Computed values

Formula & Space group & Case & Functional & Remark & Computed minimum vertical band gap [eV] & observed \\
\hline
CdPb$_3$Se$_2$Te$_2$ & R$\bar{3}$m & biaxially strained by +1.5% in the (11$\bar{2}$0) plane & HSE06 hybrid DFT & - & 1.259 & - \\
O$_6$Sn$_2$Zr & P$\bar{3}$1m & - & evGW0@PBEsol & - & 5.046 & - \\
ordered In$_{0.25}$Sc$_{0.125}$Al$_{0.625}$N & Cm & - & r2SCAN meta-GGA & - & 2.563 & - \\
BiFS & P3m1 & - & rSCAN & - & 1.856 & - \\
BaSrYSbO6 & I-4 & - & DD-PBE0 & - & 6.354 & - \\
O$_5$Sc$_2$Sr$_2$ & P4/mmm & - & HSE06 hybrid DFT & - & 3.489 & - \\
ordered Cs$_{0.5}$K$_{0.5}$CaBi & P4mm & - & TPSS & - & 1.184 & - \\
ordered Mg$_{0.2}$Zn$_{0.8}$Se$_{0.8}$Te$_{0.2}$ & Imm2 & biaxially strained by -2.4% in the (001) plane & HSE06 hybrid DFT & - & 2.179 & - \\
AgCl$_3$Sn & P1 & - & evGW0@r²SCAN & - & 5.186 & - \\
Cl$_3$F$_3$GeSi & C2/m & - & LC-ωPBE & - & 11.97 & - \\
Sr2PbO4-type Cd$_2$O$_4$Sn & - & - & optPBE-vdW & - & 0.423 & - \\
AuGeInS$_2$Se$_2$ & C2 & uniaxially strained by -1.6% along [100] & PBEsol0 & - & 2.257 & - \\
As$_2$CaO$_8$Ti & C2/m & - & HSE06 hybrid DFT & - & 3.856 & - \\
γ-InSe & R3m & biaxially strained by +2.4% in the (10$\bar{1}$0) plane & CAM-B3LYP & - & 3.368 & unstrained InSe (rhombohedral, R3m): smallest direct gap = 1.35 eV \\
SnTe & P2$_1$/m & - & r²SCAN+rVV10 & doubtful: the gap is so narrow that the bands may be crossed or inverted & 0.796 & SnTe (NaCl type, Fm-3m): band gap = 0.3 eV \\
scheelite-type O$_4$ScV & I4$_1$/a & - & HSE06 hybrid DFT & - & 4.082 & O4ScV (I41/amd): optical gap = 3.49 eV (77 K, lowest band of the luminescence excitation spectrum) \\